First-principles data

r²SCAN run on CaSiN (P-3m1) finished: calculated electronic band gap = 0.00 eV
r²SCAN run on ordered MgTe0.25Se0.75 (R3m) finished: calculated electronic band gap = 2.21 eV
optB86b-vdW run on 1T-HfS2 (P-3m1) finished: calculated electronic band gap = 0.93 eV [observed: band gap = 2.0 eV (1T layered)]
DD-r2SCANH with spin-orbit coupling run on ordered ZnTe0.8Se0.2 (Imm2) finished: calculated electronic band gap = 2.13 eV
HSE06 run on AgAl5Se8 (P-42m) finished: calculated electronic band gap = 2.26 eV
HSE06 run on Pb15FeS48 (Cm) finished: calculated electronic band gap = 0.75 eV
r²SCAN run on Mg5Pd (P-62m) finished: calculated electronic band gap = 0.00 eV
r2SCAN+rVV10 run on strontium nitride bromide (Sr2NBr) (R-3m) finished: calculated electronic band gap = 2.22 eV
HSEsol run on Cs16Ag7Nd8MgBr48 (Fm-3m) (remark: 4f levels left out) finished: calculated electronic band gap = 0.00 eV
HSE06 run on arsenic trihydroxide (H3AsO3) (R3) finished: calculated electronic band gap = 6.36 eV
r²SCAN run on Ca4N2HBr (R-3m) finished: calculated electronic band gap = 2.62 eV
HSE06 run on Ca2GeS4 (Pnma) finished: calculated electronic band gap = 3.73 eV
PBE0 run on Ba3SrLa8F32 (Cm), no spin finished: calculated electronic band gap = 10.03 eV
r²SCAN run on CaPd4P3 (Pnma) finished: calculated electronic band gap = 0.00 eV
HSE06 run on Sc17Ir6VO36 (P1) finished: calculated electronic band gap = 3.20 eV
HSE06+D3 run on CdIn2SnP4 (I-42m) finished: calculated electronic band gap = 1.48 eV